{"compound": "ScZr₂Zn intermetallic", "space_group": "P4/mmm, tetragonal", "method": "r2SCAN", "atomic volume [A^3/atom]": 21}
{"compound": "SrLaBS4", "space_group": "P21/m", "method": "r2SCAN", "atomic volume [A^3/atom]": 22}
{"compound": "PbTeO₃", "space_group": "P4₁, tetragonal", "expt.": "PbTeO3 (C2/c): volume = 17.46 Å³/atom (295 K, diffraction)", "method": "r2SCAN", "atomic volume [A^3/atom]": 17}
{"compound": "BaZnSi₂O₆", "space_group": "Pmmm, orthorhombic", "method": "r2SCAN", "atomic volume [A^3/atom]": 10}
{"compound": "lead hafnium oxide PbHfO₃", "space_group": "Amm2, orthorhombic", "expt.": "PbHfO3 (Pbam): volume = 14.12 Å³/atom (diffraction)", "method": "HSE06", "atomic volume [A^3/atom]": 14}
{"compound": "CaBr2", "space_group": "P-3m1", "expt.": "CaBr2 (Pnnm): volume = 32.74 Å³/atom (diffraction)", "method": "r2SCAN+rVV10", "atomic volume [A^3/atom]": 32}
{"compound": "Si₂H₂BrCl", "space_group": "Pm, monoclinic", "method": "optB86b-vdW", "atomic volume [A^3/atom]": 22}
{"compound": "LaYCd₄ intermetallic", "space_group": "Pmmm, orthorhombic", "method": "r2SCAN", "atomic volume [A^3/atom]": 26}
{"compound": "LiScCu2Sb2", "space_group": "P-4m2", "method": "HSE06", "atomic volume [A^3/atom]": 19}
{"compound": "NbS2F2", "space_group": "P-1", "method": "r2SCAN", "atomic volume [A^3/atom]": 17}
{"compound": "CsRh(SeO4)2", "space_group": "P-3", "method": "r2SCAN+rVV10", "atomic volume [A^3/atom]": 16}
{"compound": "sodium calcium arsenide NaCaAs", "space_group": "P4/nmm, tetragonal", "method": "rev-vdW-DF2", "atomic volume [A^3/atom]": 24}
{"compound": "FeGeSe₂", "space_group": "Pmn2₁, orthorhombic", "method": "r2SCAN", "atomic volume [A^3/atom]": 24}
{"compound": "YbAu₂ intermetallic", "space_group": "I4/mmm, tetragonal", "expt.": "volume = 19.53 Å³/atom (diffraction)", "method": "r2SCAN", "atomic volume [A^3/atom]": 21}
{"compound": "NaBePdBr5", "space_group": "Pm", "method": "r2SCAN+rVV10", "atomic volume [A^3/atom]": 26}
{"compound": "HfBe₄Zn intermetallic", "space_group": "P6̄m2, hexagonal", "method": "PBE", "atomic volume [A^3/atom]": 11}
{"compound": "ReAsO6", "space_group": "R-3", "method": "r2SCAN", "atomic volume [A^3/atom]": 11}
{"compound": "α-TiNI", "space_group": "Pmmn", "expt.": "volume = 20.68 Å³/atom (diffraction)", "method": "r2SCAN+D4", "atomic volume [A^3/atom]": 21}
{"compound": "La₃Sb₂Te", "space_group": "Immm, orthorhombic", "method": "r2SCAN+rVV10", "atomic volume [A^3/atom]": 34}
{"compound": "Mg2Zr", "space_group": "P4/nmm", "method": "r2SCAN", "atomic volume [A^3/atom]": 22}
{"compound": "Li2Ca4Hf9N14", "space_group": "P-3m1", "method": "r2SCAN", "atomic volume [A^3/atom]": 12}
{"compound": "thorium palladium selenide Th₂Pd₂Se", "space_group": "I4/mmm, tetragonal", "method": "r2SCAN+rVV10", "atomic volume [A^3/atom]": 23}
{"compound": "lanthanum iridium germanide La₃Ir₄Ge₁₃", "space_group": "Pm3̄n, cubic", "method": "r2SCAN", "atomic volume [A^3/atom]": 19}
{"compound": "Cs3Pt2Ge2Br", "space_group": "Cmcm", "method": "r2SCAN+rVV10", "atomic volume [A^3/atom]": 36}
{"compound": "barium cadmium arsenide Ba₂Cd₂As₃", "space_group": "C2/m, monoclinic", "expt.": "volume = 28.50 Å³/atom (170 K, diffraction)", "method": "r2SCAN+rVV10", "atomic volume [A^3/atom]": 29}
{"compound": "neodymium niobium oxide NdNbO₄", "space_group": "C2/c, monoclinic", "expt.": "volume = 13.22 Å³/atom (diffraction)", "method": "r2SCAN", "atomic volume [A^3/atom]": 13}
{"compound": "PoSe₂", "space_group": "Pnnm, orthorhombic", "method": "r2SCAN+rVV10", "atomic volume [A^3/atom]": 30}
{"compound": "rubidium thallium telluride RbTl₄Te₃", "space_group": "P4/mmm, tetragonal", "method": "r2SCAN+rVV10", "atomic volume [A^3/atom]": 38}
{"compound": "Hg9O2", "space_group": "C2/m", "method": "r2SCAN+rVV10", "atomic volume [A^3/atom]": 22}
{"compound": "Rb₂NaBN₂", "space_group": "I4/mmm, tetragonal", "method": "r2SCAN", "atomic volume [A^3/atom]": 21}
{"compound": "strontium tantalum nitride Sr₂TaN₃", "space_group": "Cmc2₁, orthorhombic", "expt.": "Sr2TaN3 (C2/c): volume = 17.68 Å³/atom (diffraction)", "method": "r2SCAN+rVV10", "atomic volume [A^3/atom]": 16}
{"compound": "Na₂PbTeO₆", "space_group": "R3̄, rhombohedral", "method": "r2SCAN", "atomic volume [A^3/atom]": 12}